γ-Si3N4 by PBE => V/N 8.5 Å^3/atom; vs experimental value: Si3N4 (P63/m): volume = 10.39 Å³/atom (200 K, diffraction)